Comparing methods with experiment: lattice constant c

Ba2Cu3O4Cl2 (I4/mmm)
- lab: 13.834 Å (single crystal, single-crystal X-ray diffraction)
- calculated, DFT-HSE06: 14.17 Å
- calculated, DFT-PBE: 14.45 Å
- calculated, PBE0: 14.16 Å

CaPtSi3 (I4mm)
- lab: 9.811 Å (tetragonal, noncentrosymmetric CeRhSi3 type, 100 K, synchrotron powder XRD)
- lab: 9.88 Å (298 K, powder X-ray diffraction)
- calculated, DFT-r2SCAN: 9.846 Å

PrMnGe (P4/nmm)
- lab: 7.308 Å
- calculated, DFT-PBEsol: 7.134 Å

EuRh2As2 (I4/mmm)
- lab: 11.319 Å (single crystal, single-crystal X-ray diffraction)
- lab: 11.295 Å (tetragonal ThCr2Si2 type, single crystal, 298 K, X-ray diffraction)
- calculated, DFT-PBEsol: 11.11 Å
- calculated, DFT-PBE: 11.6 Å

Cs2Pt (P63/mmc)
- lab: 9.471 Å (single crystal, 293 K, single-crystal X-ray diffraction)
- calculated, DFT-PBE: 8.238 Å

KCo2Se2 (I4/mmm)
- lab: 13.802 Å (synchrotron powder diffraction)
- lab: 13.695 Å (powder, Rietveld refinement)
- calculated, DFT-PBEsol: 13.02 Å

TlPO3 (P-421c)
- lab: 11.087 Å
- calculated, DFT-PBEsol: 11.07 Å

MnWN2 (P63/mmc)
- lab: 10.897 Å (β, X-ray powder diffraction)
- calculated, DFT-PBEsol: 10.59 Å

K4Au7Ge2 (R-3m)
- lab: 27.912 Å (diffraction)
- calculated, DFT-r2SCAN: 28.04 Å

C40 VSi2 (P6422)
- lab: 6.36 Å (C40)
- calculated, PBE0: 6.294 Å
- calculated, DFT (LDA): 6.274 Å
- calculated, DFT-r2SCAN: 6.322 Å

Cs2PbCl2I2 (I4/mmm)
- lab: 18.879 Å
- calculated, DFT-HSE06: 19.38 Å
- calculated, DFT-r2SCAN: 19.19 Å

NiAs-type ScTe (P63/mmc)
- lab: 6.748 Å (NiAs type)
- lab: 6.749 Å (NiAs type)
- calculated, DFT-PBEsol: 6.939 Å
- calculated, DFT-r2SCAN: 6.884 Å
- calculated, DFT-PBE: 6.998 Å